Simulation summary

When orthorhombic AlCoHgO4 [No. 74] is calculated with GGA-PBE, the computed VBM–CBM gap is 0.6 eV.

When the (221) face of cubic MgLa3 [No. 221] is calculated with r²SCAN, the workfunction is 3.0 eV.

When monoclinic ThCl2F2 [No. 11] is calculated with r²SCAN+rVV10, the density is 5.77 g/cm^3 and the cohesive energy is 5.67 eV atom⁻¹.

We ran r²SCAN on Fe(OH)3 [Cc] and found that its ΔHf is -1.2 eV atom⁻¹. In experiments on Fe(OH)3 (amorphous), the formation enthalpy is -196.7 kcal/mol (298 K).

When monoclinic TiZrO4 [No. 13] is calculated with r²SCAN+rVV10, the density is 5.34 g/cm^3, the E_hull (compound itself excluded from the hull) is -4 meV per atom and the cohesive energy is 7.31 eV atom⁻¹. In the lab, TiZrO4 (orthorhombic, Pbcn) shows a density of 5.15 g/cm³ (theoretical density from unit cell).

We ran r²SCAN on tetragonal Mn3Na2S4 [No. 121] and found that its ΔHf is -1.2 eV atom⁻¹.

We ran r²SCAN+U on LiNiO2 [C2] and found that its ΔHf is -1.5 eV atom⁻¹. Experiment gives LiNiO2 (R-3m) a formation enthalpy of -593.2 kJ/mol (powder, 298 K, high-temperature oxide melt drop solution calorimetry).

When Li5AuO4 [C2/m] is calculated with r²SCAN, the ΔHf is -1.7 eV atom⁻¹.

We ran r²SCAN on rhombohedral CoZrAs [No. 160] and found that its ΔHf is -0.8 eV atom⁻¹.

We ran r²SCAN+rVV10 on tetragonal BaKAs [No. 129] and found that its volume is 34 Å³ per atom.

When monoclinic TaTiTe4 [No. 13] is calculated with r²SCAN+rVV10, the ΔHf is -0.6 eV atom⁻¹.

When monoclinic Li4SiS4 [No. 15] is calculated with r²SCAN, the volume is 17 Å³ per atom.